Compound, Symmetry, System, expt., Functional, Volume [Å³ per atom]
AgZn2BO4, I-42m, -, -, r²SCAN, 10.4
HfTa3C2N2, P3m1, -, -, r²SCAN, 11.6
Ta2TiC3, I4/mmm, -, -, PBEsol, 10.7
Ti3RuNiCu, P4mm, -, -, HSE12, 14.0
Y5In, P4/mmm, -, -, r²SCAN, 31.2
Hf3ZrS5Te3, P3m1, -, -, BEEF-vdW, 27.5
LaAu4, I4/mmm, -, -, PET-OMat-S (machine-learned potential), 22.1
BaAg4As2, R-3m, -, -, OFR2, 21.5
Fe3Al, Fm-3m, "biaxial ε∥ = -1%, (001) plane", -, SevenNet-0 (machine-learned potential), 11.8
MgCd4S5, I-4, -, -, PBEsol+D3(BJ), 24.0
AgAlS2, P3m1, "biaxial ε∥ = +1.5%, (0001) plane", unstrained AgAlS2 (P3m1): volume = 18.14 Å³/atom (diffraction), r²SCAN, 18.8
MgNiCuSn, F-43m, -, -, PBEsol, 14.8